Simulation summary

crystal  space group  system  method  remark  result  lab value
tetragonal Ni4CaKP4  P4/mmm  -  DFT-r2SCAN  -  area-averaged γ of the equilibrium crystal shape (ECS) 0.68 J/m2; percentage of total facet area from the dominant form in the equilibrium morphology 33 %; flatness of the Wulff construction 2.07; elongation of the equilibrium crystal habit 1; sphericity of the equilibrium crystal shape 0.87; energy of formation for a particle 5 nanometres in size -0.621 eV atom⁻¹  -
trigonal Ta4Ni5O15  P-3  -  DFT-HSE06  -  enthalpy of formation -2.34 eV atom⁻¹  -
tetragonal Zr21S8  I4/m  -  DFT-r2SCAN  -  enthalpy of formation -1.02 eV atom⁻¹  -
hexagonal CuBa5As3  P6_3/mcm  -  r²SCAN+rVV10  -  mass per unit volume 5.34 g/cm3; E_coh per atom 3.76 eV atom⁻¹  -
orthorhombic BeNaB3O6  C222_1  -  DFT-r2SCAN  -  magnetic moment per atom 0.00 Bohr magnetons per atom  -
hexagonal Sr3Ba4IClF12  P-6  -  DFT-r2SCAN  -  bulk modulus B 54 GPa  -
monoclinic Si  P2/m  -  DFT-r2SCAN  -  atomic volume 21.4 A^3/atom  Si (Fd-3m): volume = 20.02 Å³/atom (300 K, diffraction)
triclinic In2BeMg5Li2Te10  P1  -  r²SCAN+rVV10  -  atomic volume 31.8 A^3/atom  -
cubic ReAgO3  Pn-3  (111) surface plane  DFT-r2SCAN  perhaps lowered by a distortion  surface energy per unit area 0.64 J/m2  -
Li2GeSe3  P21/c  -  r²SCAN+rVV10  -  bulk modulus B 25 GPa  -
triclinic AgBi8Sc7B16O48  P-1  -  r²SCANh  -  calculated E_gap 1.74 eV  -
orthorhombic ScPrS3  Pnma  (101) surface plane  the study of adsorption in HSE06 (starting from r²SCAN+rVV10's structures)  -  HSE06 adsorption energy of CO -0.36 eV  -
orthorhombic NiGe2  Pnnm  (010) surface plane  RPBE  -  C adsorption energy (RPBE) 3.55 eV; ΔE_ads(CH3) at the RPBE level 0.62 eV; DFT-RPBE adsorption energy of atomic carbon minus that of CH3 2.93 eV  -
triclinic In14HgGe6S28  P1  (001) surface plane  DFT-r2SCAN  -  surface energy per unit area 0.27 J/m2  -
triclinic TcTa3ThY11O28  P1  -  DFT-r2SCAN  -  shear modulus of elasticity 86 GPa; Young's modulus E 217 GPa  -
Ni11Pt20Cu4Au4Zn3  Cmmm  (100) surface  DFT-r2SCAN  -  r2SCAN-calculated adsorption energy E_ads for OOH 4.41 eV  -
orthorhombic MoBiCsO6  Pnma  -  r²SCAN+U  -  bulk modulus B 85 GPa  -
tetragonal Bi2LuO4Cl  P4/mmm  -  r²SCAN+U  -  magnetic moment per atom 0.00 Bohr magnetons per atom  -
RhGe  P21/c  -  DFT-r2SCAN  -  shear modulus of elasticity 81 GPa; Young's modulus E 209 GPa  -
Cu15O8  R-3m  -  r²SCAN+U+rVV10  -  enthalpy of formation -0.54 eV atom⁻¹  -
RbK2VO4  Pnma  -  DFT-r2SCAN  -  enthalpy of formation -2.38 eV atom⁻¹  -
monoclinic In2SiO5  C2/c  -  DFT-r2SCAN  -  shear modulus of elasticity 63 GPa; Young's modulus E 166 GPa  -
monoclinic Ta2Sr2Rb3Cs2O8F3  C2  -  a fit to the RPA's screening (on r²SCAN's bands)  -  reciprocal screening length 1.27 Å⁻¹  -
monoclinic Ta17HfMnLi17O36  Cm  -  DFT-r2SCAN  -  shear modulus of elasticity 116 GPa; Young's modulus E 285 GPa  -
tetragonal Cu3CsS4  I-42m  -  r²SCAN+rVV10  -  enthalpy of formation -0.41 eV atom⁻¹  -
cubic AuPt4U  F-43m  -  DFT-r2SCAN  -  atomic volume 17.9 A^3/atom  -
monoclinic NiCoMnGe  P2_1/m  -  DFT-r2SCAN  -  atomic volume 12.1 A^3/atom  -
NiAuZn  P4/nmm  -  r²SCAN+rVV10  -  enthalpy of formation -0.13 eV atom⁻¹  -
M'-TaYO4  -  -  HSE06, of the electrons alone, at long wavelengths  -  birefringence δ 0.083; RI 2.017  -
cubic SnLi3  Fm-3m  -  DFT-r2SCAN  -  mass per unit volume 3.27 g/cm3; E_compound − E_competing phases 16 meV/atom; E_coh per atom 2.41 eV atom⁻¹; DOS(E_F) 0.32 per eV per atom  -
tetragonal HfBaN2  P4/nmm  -  r²SCAN+rVV10  -  atomic volume 17.8 A^3/atom  -
triclinic Ru13Ti8Ge7  P1  -  DFT-r2SCAN  -  highest magnetic moment on any atom 1.08 Bohr magnetons; saturation magnetization 0.00 T; absolute spin polarisation at the Fermi level 0.00 %; min(E_non-FM) − E_FM -5 meV per magnetic atom  -